CaBe2Ge2-type LaIr2Si2: theory against experiment

Band gap
- calculated, LDA: 0.00 eV
- calculated, optB88-vdW: 0.00 eV
- calculated, r2SCAN: 0.00 eV
- calculated, SOGGA: 0.00 eV
- calculated, PBE: 0.00 eV
- calculated, PBEsol: 0.00 eV
- experiment: 0 eV (a metal, no gap)

Superconducting temperature
- calculated, r2SCAN: 2.4 K
- calculated, PBEsol+SOC: 1 K
- calculated, r2SCAN, by McMillan's formula: 2.8 K
- calculated, r2SCAN, by Allen and Dynes formula: 2.9 K
- calculated, PBEsol+SOC, by McMillan's formula: 1.2 K
- calculated, PBEsol+SOC, by Allen and Dynes formula: 1.2 K
- experiment: 1.56 K
- experiment: 1.24 K (by heat capacity, on a polycrystal)

Lattice constant c
- calculated, r2SCAN: 9.994 Å
- calculated, PBEsol: 9.919 Å
- experiment: 9.938 Å (powder XRD)

Lattice constant a
- calculated, r2SCAN: 4.201 Å
- calculated, PBEsol: 4.174 Å
- experiment: 4.187 Å (powder XRD)